When a (100) slab of NaCl-type ZrAs is calculated with r2SCAN meta-GGA, the surface energy σ is 0.66 J/m2.
When the (111) surface of LaSeS in Pnma is calculated with r2SCAN meta-GGA, the surface energy σ is 0.55 J/m2.
When Al2SbTe in P-3m1 is calculated with r2SCAN+rVV10, the net spin moment is 0.00 μB/atom.
We ran HSE06 hybrid DFT on NdLuSc2O6 in Pmc21 (temperature: 300) and found that its lattice thermal cond. κ_latt ∥ c (T = 300 K, HSE06, Boltzmann eq.) is 2.31 W m⁻¹ K⁻¹.
When YTh3C4 in Cmmm is calculated with GGA-PBEsol, the shear modulus μ is 67 GPa and the Young's modulus E is 174 GPa.
When In2SnMoS2 in R-3m is calculated with r2SCAN+rVV10, the volume is 22.2 Å3/atom.
We ran r2SCAN meta-GGA on Sc2SeS2 in Immm and found that its maximum directional lattice thermal conductivity at room temperature from the Boltzmann transport equation with r2SCAN is 12.73 W m⁻¹ K⁻¹.
We ran r2SCAN meta-GGA on a (0001) slab of Ba2Sn in P63/mmc (remark: perhaps lowered by a distortion) and found that its surface energy σ is 0.46 J/m2.
When Rb6SnI8 in R-3 is calculated with r2SCAN+rVV10, the net spin moment is 0.00 μB/atom.
We ran MPB, on r2SCAN+rVV10 with the gap of HSE06 on MoB2S4 in R-3m and found that its smallest centre-to-centre separation of a waveguide pair at λ = 1310 nm is 955 nm.
We ran HSE06 hybrid DFT on SrTa2O6 in C2/m (remark: without LO-TO splitting) and found that its ω_max(Γ) is 874 cm^-1.
We ran HSE06+D3 on (S12)(CO2) in R-3m and found that its calculated energy gap is 3.48 eV.
When TaNb2VIr4Ge4 in Pm is calculated with r2SCAN meta-GGA, the formation energy is -0.53 eV/atom.
We ran r2SCAN+rVV10 on Cu2CdGeTeSe3 in Cm and found that its maximum directional lattice thermal conductivity at room temperature from the Boltzmann transport equation with r2SCAN is 4.03 W m⁻¹ K⁻¹.
We ran r2SCAN meta-GGA on Al4Zr3O12 in P4/nbm and found that its volume is 11.7 Å3/atom.
We ran r2SCANh on Sc2WO6 in P2/c and found that its calculated electronic band gap Eg with SOC included is 4.44 eV and its formation energy with respect to competing phases is 6 meV per atom.
We ran r2SCAN+rVV10 on Ag2Hg3Ge3S6 in I-4m2 and found that its volume is 21.9 Å3/atom.
When AgCuHgGeTe4 in I-4 (temperature: 300, bands: hse06, doping: 20) is calculated with Boltzmann transport in two models of scattering (r2SCAN's bands fitted to HSE06's, with spin-orbit coupling), the two-signed S(300 K) is -101 uV/K.
We ran r2SCAN meta-GGA on TbB2C2 in P4/mbm and found that its formation energy is -0.54 eV/atom.
When Mo7Tc in Im-3m (spin-orbit: if heavy) is calculated with r2SCAN meta-GGA, the logarithmic moment ω_log of the Eliashberg spectral function at the r2SCAN level, after any spin-orbit correction is 21.4 meV, the clean-limit London penetration depth (r2SCAN, with any spin-orbit correction) is 39 nm, the coherence length ξ of the defect-free superconductor from r2SCAN, with any correction for spin-orbit interaction is 41 nm, the superconducting gap variation across the Fermi surface (r2SCAN, SOC-corrected where applicable) is 46 % and the λ × mean-squared phonon energy from r2SCAN (SOC correction included, if any) is 414 meV².
When NaAg2Be4Al3O10 in R-3m is calculated with r2SCAN meta-GGA, the formation energy is -2.60 eV/atom.
When Ag3Cu3V2Te8 in R3m (temperature: 600, carriers: electrons, doping: 19) is calculated with r2SCAN meta-GGA, the longitudinal (P-wave) modulus fed into AMSET is 43 GPa.
When Zn2PtO4 in Imma (temperature: 300) is calculated with HSE06 hybrid DFT, the lattice thermal cond. κ_latt ∥ c (T = 300 K, HSE06, Boltzmann eq.) is 17.05 W m⁻¹ K⁻¹.
When Ru2Se3S in R-3 (temperature: 300) is calculated with r2SCAN+rVV10, the lattice thermal conductivity κL in the c direction at room temperature from the phonon BTE with the r2SCAN functional is 16.01 W m⁻¹ K⁻¹.
We ran r2SCAN+rVV10 on Cs2Ag2Cu2TaVTe8 in P1 and found that its theoretical density is 5.86 g/cm3, its formation energy with respect to competing phases is 27 meV per atom and its energy of cohesion is 3.62 eV/atom.
When Lu2AgSi3 in Imm2 is calculated with DFT-LDA, the theoretical density is 8.38 g/cm3, the formation energy with respect to competing phases is 51 meV per atom and the total DOS at the Fermi energy is 0.31 per eV per atom.
When SrAg2Si2 in I4/mmm is calculated with r2SCAN meta-GGA, the volume is 20.2 Å3/atom. In the lab, SrAg2Si2 (I4/mmm) shows a volume of 20.11 Å³/atom (diffraction).
We ran r2SCAN, with independent particles on Ta3WNi4B4 in Pmn21 and found that its extinction coefficient k of the film at 193 nm is 2.16, its index of refraction of the film at 193 nm is 2.15 and its thickness for OD 3 at 193 nm is 48 nm.
We ran r2SCAN meta-GGA on a (11-20) slab of AgCrS2 in R3m and found that its surface energy σ is 0.76 J/m2.
We ran r2SCAN meta-GGA on kesterite Ag2ZnGeSe4 and found that its net spin moment is 0.00 μB/atom.
When BeCO3 in R-3c is calculated with HSE06 hybrid DFT, the calculated minimum vertical gap between the valence and conduction bands is 6.79 eV.
We ran strained cells' levels (r2SCAN, without spin-orbit coupling) on AgGaTe2 in Pna21 (temperature: 900, bands: hse06, carriers: electrons, doping: 19) and found that its electron deformation potential is 6.3 eV.